When rhombohedral PdSrCl6 (No. 148) is calculated with PET-MAD-S 1.6+D3(BJ) (machine-learned potential), the bulk modulus B is 29 GPa.
We ran PET-OMat-S (machine-learned potential) on tetragonal NbAg2LiSe4 (No. 111) and found that its bulk modulus B is 15 GPa.
We ran PET-OMAD-S (machine-learned potential) on Heusler InPd2Zr and found that its bulk modulus B is 142 GPa.
When tetragonal CdZnHfSc (No. 99) is calculated with PET-OMat-S (machine-learned potential), the bulk modulus B is 85 GPa.
We ran PBEsol on CaRhAl5 (P4/mmm) and found that its bulk modulus B is 87 GPa.
When triclinic W2BiAgO8 (No. 2) is calculated with r²SCAN, the bulk modulus B is 91 GPa.
We ran SevenNet-0 (machine-learned potential) on BaSrCdSb2 (Cm) (remark: doubtful: it relaxed to a cell whose proportions differ from the given one's by over 8%) and found that its bulk modulus B is 24 GPa.
We ran PBEsol on monoclinic AuRb4Br2Cl (No. 10) and found that its bulk modulus B is 14 GPa.
We ran PET-OMat-S (machine-learned potential) on Ca2Bi2O7 (P-1) and found that its bulk modulus B is 63 GPa.
We ran PBEsol on ScPtNiZn (I-4m2) and found that its bulk modulus B is 158 GPa.
We ran r²SCAN on zircon-type LuPO4 and found that its bulk modulus B is 165 GPa. In the lab, it shows a bulk modulus of 184 GPa (powder, high-pressure X-ray diffraction).
When Ba3CuN2O (P4/mmm) is calculated with PBEsol, the bulk modulus B is 70 GPa.
We ran PBEsol on orthorhombic Cu2LiKBr4 (No. 23) and found that its bulk modulus B is 12 GPa.
When SrIrRhB2 (I-4m2) is calculated with MACE-MPA-0 (machine-learned potential), the bulk modulus B is 96 GPa.
When In4AlSb5 (I-4) is calculated with PET-MAD-S 1.6 (machine-learned potential), the bulk modulus B is 44 GPa.
We ran MACE-MPA-0 (machine-learned potential) on tetragonal NiSc2Mg (No. 123) and found that its bulk modulus B is 60 GPa.
When double perovskite CoFeLa2O6 (No. 148) is calculated with PBEsol, the bulk modulus B is 192 GPa.
When rhombohedral KSbTe2 (No. 166) is calculated with PBEsol, the bulk modulus B is 29 GPa.
We ran PBEsol on cubic SnZn6O8 (No. 225) and found that its bulk modulus B is 152 GPa.
We ran PET-OMat-S (machine-learned potential) on tetragonal PtNiCa2N (No. 123) and found that its bulk modulus B is 85 GPa.
We ran PET-MAD-S 1.6 (machine-learned potential) on orthorhombic Zr4Ti3HfN2 (No. 69) and found that its bulk modulus B is 135 GPa.
We ran PBEsol on orthorhombic PtLa2Ge3 (No. 44) and found that its bulk modulus B is 91 GPa.
When triclinic BiTlK2I4Br2 (No. 1) is calculated with PBEsol, the bulk modulus B is 13 GPa.
When Cd3Hg3Se5Te (P3m1) is calculated with Stillinger-Weber (force field), the bulk modulus B is 50 GPa.
When tetragonal AuRuZrSc (No. 99) is calculated with PBEsol, the bulk modulus B is 145 GPa.
When CoPtSe4 (P2/m) is calculated with rVV10, the bulk modulus B is 62 GPa.
We ran SevenNet-l3i5 (machine-learned potential) on trigonal Al2MoTi5C4 (No. 156) and found that its bulk modulus B is 164 GPa.
We ran PBEsol on hexagonal Zn2Ni3Ba (No. 191) and found that its bulk modulus B is 101 GPa.
When orthorhombic Ru2Ni2CaBaGe4 (No. 21) is calculated with MACE-MPA-0 (machine-learned potential), the bulk modulus B is 66 GPa.
When hexagonal PtInHf4N2 (No. 187) is calculated with PET-OMat-S (machine-learned potential), the bulk modulus B is 160 GPa.
We ran PBEsol on monoclinic Ga2AgCuO4 (No. 10) and found that its bulk modulus B is 160 GPa.
When Sn2Sc2Se5 (P-3m1) is calculated with rVV10, the bulk modulus B is 40 GPa.